DFT results

Task: estimate the optPBE-vdW result for MoPd<sub>4</sub>Ag (Pmmm) (-1.2% biaxial strain in the (010) plane).
Answer: volume 16 Å³ per atom

Task: estimate the rVV10 result for ReF<sub>6</sub> (R-3).
Answer: volume 14 Å³ per atom

Task: estimate the WC result for TiV<sub>5</sub> (Cmmm).
Answer: volume 14 Å³ per atom

Q: What does DFT-PBEsol give for Sc<sub>4</sub>Si<sub>2</sub>N (I4/mmm)?
A: The volume is 18 Å³ per atom.

Task: estimate the MACE-MPA-0 (machine-learned potential) result for CuNbO<sub>3</sub> (R-3).
Answer: volume 12 Å³ per atom
Measurements on CuNbO3 (C2/m) find a volume of 13.54 Å³/atom (diffraction).

Task: estimate the MACE-MPA-0 (machine-learned potential) result for TiRuPt<sub>2</sub>Si<sub>5</sub> (P3m1) (-1.5% uniaxial strain along [0001]).
Answer: volume 16 Å³ per atom

Task: estimate the r²SCAN+rVV10 result for PtCo<sub>4</sub>Ni<sub>3</sub> (P3m1).
Answer: volume 11 Å³ per atom

Task: estimate the rev-vdW-DF2 result for MnPS3 (C2/m).
Answer: volume 20 Å³ per atom

Q: What does SevenNet-l3i5 (machine-learned potential) give for V<sub>2</sub>PtPdGa<sub>2</sub> (P-6m2) (remark: not the ground state)?
A: The volume is 15 Å³ per atom.

Q: What does rVV10 give for C<sub>8</sub>H<sub>6</sub>N<sub>2</sub>O<sub>2</sub>Te<sub>4</sub> (P-1)?
A: The volume is 15 Å³ per atom.

Task: estimate the AM05 result for Tl2PdF3Br (Amm2).
Answer: volume 23 Å³ per atom

Q: What does DFT (LDA) give for Ca<sub>6</sub>IrO (P-31m)?
A: The volume is 29 Å³ per atom.

Q: What does SevenNet-l3i5 (machine-learned potential) give for BaAg2As2 (I4/mmm)?
A: The volume is 24 Å³ per atom.
Experimentally, BaAg2As2 (I4/mmm) has a volume of 23.02 Å³/atom (295 K, diffraction).

Q: What does DFT-r2SCAN give for Al<sub>3</sub>CoNi (P3m1)?
A: The volume is 13 Å³ per atom.

Q: What does DFT-r2SCAN give for MnPt<sub>2</sub>Ga (Fm-3m)?
A: The volume is 15 Å³ per atom.

Q: What does r²SCAN+D3(BJ) give for CH<sub>7</sub>P<sub>7</sub>O<sub>4</sub> (Pc)?
A: The volume is 14 Å³ per atom.

Q: What does EAM (force field) give for D019 MoCo3 (P63/mmc) (-2% uniaxial strain along [1-100])?
A: The volume is 13 Å³ per atom.
In the lab, unstrained MoCo3 (P63/mmc) shows a volume of 11.69 Å³/atom (diffraction).

Task: estimate the DFT-r2SCAN result for V<sub>2</sub>MoIr<sub>9</sub> (P4/mmm).
Answer: volume 14 Å³ per atom

Task: estimate the PET-OMat-S (machine-learned potential) result for Li<sub>2</sub>HgSiS<sub>2</sub>Se<sub>2</sub> (Ama2).
Answer: volume 23 Å³ per atom

Task: estimate the DFT-r2SCAN result for NbTiCo<sub>10</sub> (P312) (at 1.5 GPa) (remark: doubtful).
Answer: volume 11 Å³ per atom

Q: What does DFT-PBEsol give for Mo<sub>2</sub>AlCo<sub>5</sub> (Amm2)?
A: The volume is 12 Å³ per atom.

Q: What does MACE-MPA-0 (machine-learned potential) give for TaWMo<sub>2</sub>Co<sub>12</sub> (P-6m2) (+1% biaxial strain in the (0001) plane)?
A: The volume is 12 Å³ per atom.

Task: estimate the HSE06+D3(BJ) result for C<sub>5</sub>H<sub>5</sub>N<sub>3</sub>O (P-1).
Answer: volume 10 Å³ per atom
Measurements on it find a volume of 9.62 Å³/atom (122 K, diffraction).

Task: estimate the EAM (force field) result for Co<sub>3</sub>Pt<sub>2</sub> (P-3m1).
Answer: volume 13 Å³ per atom